| Compound | Symmetry | Case | Theory | Remark | Theoretical energy band gap [eV] | lab value |
|---|---|---|---|---|---|---|
| HfZrPtS6 | - | free-standing 2D crystal | PW91 | - | 1.3 | - |
| Si6GeC3Sn2 | Cm | - | RPBE | - | 0.0 | - |
| Ni6CuInAu4 | Pmm2 | - | GGA-PBEsol | - | 0.0 | - |
| WMoSe4 | C2/m | sheet, 2 layers | HSEsol | - | 1.8 | Mo0.5W0.5Se2 (monolayer, P63/mmc): optical gap 1.65 eV (monolayer, 12 K, photoluminescence) |
| Ga4SbAs2P | P-42m | - | SCAN | doubtful: the gap is so narrow that the bands may be crossed or inverted | 0.1 | - |
| PtNi6 | C2/m | - | GGA-PBEsol | - | 0.0 | - |
| alpha-quartz SiO2 | P3_121 | - | LDA | - | 5.7 | band gap 9.0 eV (quartz, approximate) |
| Pb2TeSe | P4/mmm | - | revPBE | - | 0.2 | PbSe0.5Te0.5 (alloy, Fm-3m): band gap 0.3 eV (300 K, optical gap) |
| Ni2As | P-62m | - | GGA-PBE | - | 0.0 | - |
| Ca3MgF8 | Pm-3m | - | GGA-PBE | - | 6.4 | - |
| MgCd2S3 | Imm2 | (010) surface, 6.1 Å film | r²SCAN | - | 2.7 | - |
| InGa2Al2Sb5 | R3m | (11-20) slab, 4.4-Å-thick slab | PBE+D3(BJ) | - | 1.2 | - |